| crystal | space group | system | functional | remark | result | observed |
|---|---|---|---|---|---|---|
| Gd2ScAlO6 | P4/mmm | - | PBE | - | largest atomic spin magnetic moment 6.765 Bohr magnetons | - |
| Rb2ZnNiCl6 | #164 | - | PBEsol | - | largest atomic spin magnetic moment 1.417 Bohr magnetons | - |
| YBiCr2O6 | #146 | fixed BiSbCr2O6 cell | r2SCAN | - | largest atomic spin magnetic moment 2.910 Bohr magnetons | - |
| thortveitite-type Mn2P2O7 | - | (100) in-plane biaxial strain of +0.5% | AM05 | - | largest atomic spin magnetic moment 4.593 Bohr magnetons; E_strained − E_unstrained 0.347 meV/atom; mean in-plane stress σ∥ (positive = tensile) 0.977 GPa | - |
| Cu2TlSe2O10 | #12 | (001) in-plane biaxial strain of -1.5% | LDA | - | largest atomic spin magnetic moment 0.000 Bohr magnetons | - |
| Co-monticellite (CaCoSiO4) | - | - | r2SCAN | - | largest atomic spin magnetic moment 2.700 Bohr magnetons | - |
| VCl3 | - | nanosheet | PBE | - | largest atomic spin magnetic moment 1.911 Bohr magnetons | - |
| NiSb2F12 | P-1 | - | mBJ | - | largest atomic spin magnetic moment 1.886 Bohr magnetons | - |
| Li5CrF8 | #166 | - | r2SCAN | - | largest atomic spin magnetic moment 2.870 Bohr magnetons | - |
| Gd5Ru3Ga2 | #199 | - | PBE+U | - | largest atomic spin magnetic moment 6.950 Bohr magnetons | - |
| MnBiSbTe4 | - | nanosheet, both in-plane lattice constants changed by +3.6% | PBE | - | largest atomic spin magnetic moment 4.123 Bohr magnetons; E_strained − E_unstrained 15.96 meV/atom; average in-plane stress σ2D (+ tensile, − compressive) 3.002 N/m | - |
| Sb2Sr2CaFe2O8 | #139 | - | PBE+D3(BJ) | - | largest atomic spin magnetic moment 2.160 Bohr magnetons | - |
| ZrMn6Sn6 | P6/mmm | - | PBE | - | largest atomic spin magnetic moment 2.340 Bohr magnetons | ordered moment 2.11 μB (for Mn, at 2 K, by neutron diffraction) |
| Bi2AlFeO6 | #146 | -1.5% strain applied along the [0001] axis | mBJ | not the ground state | largest atomic spin magnetic moment 4.121 Bohr magnetons | - |
| Na4InFe3O8 | #12 | - | r2SCAN | - | largest atomic spin magnetic moment 4.120 Bohr magnetons | - |
| MnGeO4 | Cmmm | +2% biaxial strain in the (001) plane, other dimensions held | PBEsol+U | - | largest atomic spin magnetic moment 2.966 Bohr magnetons | - |